Calculated properties

compound; space group; system; measured; functional; remark; result
Au3Cu; -; (0001)-oriented film, ~12 Å slab cut parallel to {0001} of the hexagonal parent structure, with Pd occupying the outermost Au sites; -; vdW-DF3-opt2; -; mean density of states in a window of roughly ±0.2 eV centred on EF 0.436 states/eV per atom
NiCu3; Pmmn; (001) surface, 12.9 Å film; -; LDA; doubtful; mean density of states in a window of roughly ±0.2 eV centred on EF 0.436 states/eV per atom
tetragonal Ag8P; I4/mmm, tetragonal; -; -; HSE06; -; mean density of states in a window of roughly ±0.2 eV centred on EF 0.231 states/eV per atom
Nb7Mo; I4/mmm; (100) surface, 11.5 Å film; -; r2SCAN; -; mean density of states in a window of roughly ±0.2 eV centred on EF 1.097 states/eV per atom
tetragonal NiCu2Al3; P4/mmm, tetragonal; -; -; PBEsol; -; mean density of states in a window of roughly ±0.2 eV centred on EF 0.227 states/eV per atom
DyWB4; Pbam; (010) surface, 5.8 Å film; -; PBEsol; -; "mean density of states in a window of roughly ±0.2 eV centred on EF 1.182 states/eV per atom; near-EF spin polarization -60.99 %; highest spin moment of any atom 4.747 μ_B"
orthorhombic WIr3; Pmmn, orthorhombic; (100) face, film 8.7 angstroms in thickness; -; HSE06; -; mean density of states in a window of roughly ±0.2 eV centred on EF 0.472 states/eV per atom
Ni8Ga2Sb; -; (001)-oriented film, approximately 11 Å thick, indexed in the unit cell of the ordered structure; -; r2SCAN; -; mean density of states in a window of roughly ±0.2 eV centred on EF 0.866 states/eV per atom
hexagonal Ta3AsP2; P-6m2, hexagonal; -; -; r2SCAN+SOC; -; mean density of states in a window of roughly ±0.2 eV centred on EF 0.137 states/eV per atom
rhombohedral ZnInF6; R-3, rhombohedral; -; -; LDA; -; mean density of states in a window of roughly ±0.2 eV centred on EF 1.003 states/eV per atom
tetragonal Ni4Cu; I4/m, tetragonal; (110) face, film 3.9 angstroms in thickness; -; vdW-DF-cx; -; "mean density of states in a window of roughly ±0.2 eV centred on EF 1.950 states/eV per atom; near-EF spin polarization -78.31 %; highest spin moment of any atom 0.736 μ_B"
trigonal Mo2C; P-31m, trigonal; (10-10) face, film 18.0 angstroms in thickness; -; HISS; -; mean density of states in a window of roughly ±0.2 eV centred on EF 0.518 states/eV per atom
Ge4C; C2/m; (110) surface, 7.2 Å film; -; AM05; -; mean density of states in a window of roughly ±0.2 eV centred on EF 0.189 states/eV per atom
monoclinic NbIr; P2_1/m, monoclinic; (001) face, film 9.8 angstroms in thickness; -; r2SCAN; -; mean density of states in a window of roughly ±0.2 eV centred on EF 0.720 states/eV per atom
KZrTe2; -; (11-20)-oriented film, ~8 Å thick, indexed on the ordered crystal's axes, outermost K replaced by Cs; -; HSEsol; -; mean density of states in a window of roughly ±0.2 eV centred on EF 0.379 states/eV per atom
orthorhombic Ta5Ru; Cmmm, orthorhombic; (010) face, film 13.7 angstroms in thickness; -; WC; -; mean density of states in a window of roughly ±0.2 eV centred on EF 0.903 states/eV per atom
hexagonal V4C2PS; P-6m2, hexagonal; (11-20) face, film 7.6 angstroms in thickness; -; HSE06; -; mean density of states in a window of roughly ±0.2 eV centred on EF 0.410 states/eV per atom
tetragonal ordered Mg2.5Zn0.5Ag2; P4/mmm, tetragonal; (110) face, film 9.4 angstroms in thickness; -; r2SCAN; -; mean density of states in a window of roughly ±0.2 eV centred on EF 0.332 states/eV per atom
orthorhombic La4RuIr; Cmmm, orthorhombic; (100) face, film 9.4 angstroms in thickness; -; r2SCAN; -; mean density of states in a window of roughly ±0.2 eV centred on EF 0.750 states/eV per atom
rhombohedral MgHfAs2; R-3m, rhombohedral; (11-20) face, film 9.5 angstroms in thickness; -; r2SCAN+D3(BJ); -; mean density of states in a window of roughly ±0.2 eV centred on EF 0.210 states/eV per atom
tetragonal ZrPdAg; I4mm, tetragonal; (100) face, film 8.7 angstroms in thickness; -; r2SCAN+SOC; -; mean density of states in a window of roughly ±0.2 eV centred on EF 0.857 states/eV per atom
Ti4In3; -; (0001)-oriented film, ~12 Å slab cut parallel to {0001} of the hexagonal parent structure, with Mg occupying the outermost In sites; -; HSE06; -; "mean density of states in a window of roughly ±0.2 eV centred on EF 0.443 states/eV per atom; near-EF spin polarization -15.46 %; highest spin moment of any atom 1.807 μ_B"
Ti4Ni2P3; Amm2; -; -; r2SCAN+rVV10; -; mean density of states in a window of roughly ±0.2 eV centred on EF 0.509 states/eV per atom
Ta4W; -; (100)-oriented film, ~7 Å thick ({210} of the parent cubic lattice), outermost Ta replaced by Nb; -; PBEsol; -; mean density of states in a window of roughly ±0.2 eV centred on EF 1.030 states/eV per atom
monoclinic TiSn2TaS8; P2/m, monoclinic; freestanding sheet, thickness 1 layer; -; LDA; doubtful; mean density of states in a window of roughly ±0.2 eV centred on EF 0.193 states/eV per atom
hexagonal Ni3C; P6_322, hexagonal; -; -; GAM; -; mean density of states in a window of roughly ±0.2 eV centred on EF 0.609 states/eV per atom
tetragonal Fe2AlB2; P4/mbm, tetragonal; -; Fe2AlB2 (Cmmm): ordered moment 1.3 μB (for Fe, 8 K, neutron powder diffraction); r2SCAN; -; "mean density of states in a window of roughly ±0.2 eV centred on EF 0.112 states/eV per atom; near-EF spin polarization 81.05 %; highest spin moment of any atom 1.604 μ_B"
PtNi2; -; (010)-oriented film, approx. thickness 11 Å, Fe instead of the outermost Ni; -; PBEsol; -; "mean density of states in a window of roughly ±0.2 eV centred on EF 1.289 states/eV per atom; near-EF spin polarization -61.36 %; highest spin moment of any atom 3.136 μ_B"
tetragonal MoRh3Al2; P4/mmm, tetragonal; -; -; vdW-DF-cx; -; mean density of states in a window of roughly ±0.2 eV centred on EF 0.401 states/eV per atom
hexagonal La6AlSb2; P-62m, hexagonal; -; -; HSE12; -; mean density of states in a window of roughly ±0.2 eV centred on EF 0.850 states/eV per atom
monoclinic ordered Sn0.4Si0.2Ge0.4; C2/m, monoclinic; (110) face, film 9.7 angstroms in thickness; -; vdW-DF-cx; doubtful; mean density of states in a window of roughly ±0.2 eV centred on EF 0.480 states/eV per atom
L12 PdCu3; Pm-3m; (311) surface, 4.4 Å film; -; r2SCAN; doubtful; mean density of states in a window of roughly ±0.2 eV centred on EF 0.274 states/eV per atom